Simulation summary

ordered Mg0.2Hg0.8S0.2Se0.8 [R3m, No. 160] was studied in hybrid DFT (HSE06), where its calculated band-gap energy equals 0.30 eV.
Within DFT (r2SCAN), Au3NbSe2Te2 [Cmm2] is found to have an effective mass of electrons of 0.33 m_e.
Within DFT (r2SCAN), wurtzite cadmium selenide is found to have a volume of 28.9 Å3/atom. As measured, it has a volume of 28.05 Å³/atom (diffraction).
Within DFT-PBEsol, ORb6Te2 [P-3m1, No. 164] is found to have a lowest zone-center optical phonon frequency (negative if imaginary) of 22.59 cm-1, an average ε_∞ of 4.227 and a direction-averaged n(0) of 2.056.
Within DFT (r2SCAN), CaInOSr2 [P4/mmm, No. 123] (remark: doubtful) is found to have a DOS within ~0.2 eV of E_F of 0.424 states/eV per atom.
Within DFT-PBEsol, Ba2CuO3 [Immm, No. 71] (+1% uniaxial strain parallel to [001]) (remark: without LO-TO splitting) is found to have an ω_max(Γ) of 454 cm-1.
Cs2Li2Cd2Te3Se [C2] was studied in DFT-PBEsol, where its average ε_∞ equals 5.950 and its direction-averaged n(0) equals 2.439.
ordered In0.4Ga0.2Al0.4As [I-4m2, No. 119] was studied in PET-MAD-S 1.6 (machine-learned potential) (remark: without LO-TO splitting), where its ω_max(Γ) equals 375 cm-1.
ordered Mg0.6Zn0.4O [C2/m, No. 12] (biaxially strained by +1.5% in the (010) plane) was studied in DFT (r2SCAN), where its volume equals 9.7 Å3/atom.
C2CsCu [P4/mmm, No. 123] (with the lattice vectors of RbCuC2) was studied in MACE-MPA-0 (machine-learned potential) (remark: without LO-TO splitting), where its ω_max(Γ) equals 1884 cm-1. Measurements on unstrained C2CsCu (P42/mmc) find a highest zone-centre phonon of 1945 cm⁻¹ (powder, Raman).
Within DFT-PBEsol, OS5Ti4 [C2, No. 5] is found to have a DOS within ~0.4 eV of E_F of 0.559 states/eV per atom, a shear modulus (VRH average) of 62.27 GPa, an E_VRH of 151.3 GPa, a highest phonon frequency at q = 0 for the cell used in the calculation of 448.6 cm-1, a Poisson's ratio (Hill) of 0.215 and a polycrystalline P-wave velocity of 6.650 km/s.
Within PET-OMAD-S (machine-learned potential), SiSn3Sr [Fmm2, No. 42] is found to have a lowest zone-center optical phonon frequency (negative if imaginary) of 35.47 cm-1.
CoW3 [Pm-3n, No. 223] was studied in SCAN, where its DOS within ~0.2 eV of E_F equals 0.888 states/eV per atom, its spin polarisation of the electronic states near the Fermi level equals -25.48 % and its maximum local spin moment equals 1.619 Bohr magnetons.
iron dinitride [Pnnm, No. 58] was studied in PBEsol+DMFT (remark: doubtful: differences from other cells or methods may come from unequal k-meshes, smearings or other settings), where its largest long-lived d-shell local moment in the paramagnetic state equals 0.620 Bohr magnetons, its maximum instantaneous local moment of a d shell equals 1.694 Bohr magnetons and its quasiparticle mass enhancement 1/Z equals 1.741.
Within PET-OMAD-S (machine-learned potential), CNbTi [R3m, No. 160] is found to have a formation enthalpy of -0.64 eV/atom.
Ga2AlN3 [P3m1] (at 10 GPa) was studied in DFT (r2SCAN), where its volumetric change equals -4.418 %.
Within DFT (r2SCAN), Pd3W [P63/mmc, No. 194] is found to have a resistivity ρ at 300 K of 24.0 μΩ·cm.
Within hybrid DFT (HSE06), Ti3NiN [Cmcm] (on the lattice of Zr3NiN) is found to have a calculated band-gap energy of 0.00 eV.
copper aluminum diselenide [P42/m, No. 84] (biaxially strained by +2.25% in the (001) plane) was studied in hybrid DFT (HSE06), where its calculated lowest direct bandgap equals 4.064 eV, its energy relative to the unstrained structure equals 1.016 meV per atom and its mean in-plane stress σ_∥ (positive = tensile) equals 0.235 GPa. Experiment gives unstrained CuAlSe2 (chalcopyrite, I-42d) a band gap of 2.65 eV (110 K).
Within MS-PBEl, Au2NiO2Se2Sr2 [I4/mmm, No. 139] (remark: doubtful) is found to have a formation enthalpy of -1.16 eV/atom.
Within SevenNet-l3i5 (machine-learned potential), GaPPt5 [P4/mmm, No. 123] (-1.5% uniaxial strain parallel to [110]) is found to have an energy relative to the unstrained structure of 2.160 meV per atom and a uniaxial stress σ (positive in tension) of -3.084 GPa.
Bi2CaO6Sn [R3, No. 146] (+1% uniaxial strain parallel to [11-20]) was studied in HSE12 (remark: doubtful), where its calculated lowest direct bandgap equals 4.839 eV, its energy relative to the unstrained structure equals -9.288 meV per atom and its uniaxial stress σ (positive in tension) equals -1.607 GPa.
Pb4S3Te [C2/m] was studied in r2SCAN+rVV10+SOC, where its formation enthalpy equals -0.54 eV/atom.
Within DFT (r2SCAN), BCu2InSe4 [I-4, No. 82] is found to have a volume of 20.6 Å3/atom.
Al2GaTe3 [C2/m, No. 12] was studied in r2SCAN+D4, where its orientationally averaged effective hole mass (harmonic average) equals 0.455 m_e.
AuPd2Zr [I4/mmm, No. 139] was studied in MACE-MPA-0 (machine-learned potential), where its bulk modulus B_0 equals 180 GPa.
Within PET-MAD-S 1.6+D3(BJ) (machine-learned potential), ordered Mg0.4Cd0.4Hg0.2Se0.2Te0.8 [Cm, No. 8] (biaxially strained by -3% in the (010) plane) (remark: without LO-TO splitting) is found to have an ω_max(Γ) of 301 cm-1.
alpha-ThSi2-type lanthanum digermanide [I41/amd, No. 141] (+1.5% uniaxial strain parallel to [001]) was studied in HSEsol, where its volume equals 23.4 Å3/atom.
Within HSE06+D3(BJ), S8V3W [P-6m2, No. 187] is found to have a magnetic moment of 0.25 μB per atom.
CaGa3Mg [I-4m2, No. 119] was studied in r2SCAN+SOC, where its calculated band-gap energy equals 0.00 eV.
Within hybrid DFT (HSE06), Ba2N2F [C2/c] (+2% biaxial strain in the (001) plane) (remark: doubtful: a missing or small moment may come from starting with too little spin, or none) is found to have a calculated band-gap energy of 0.00 eV.
IrSnTe4 [C2/m, No. 12] was studied in PET-OMAD-S (machine-learned potential), where its formation enthalpy equals -0.21 eV/atom.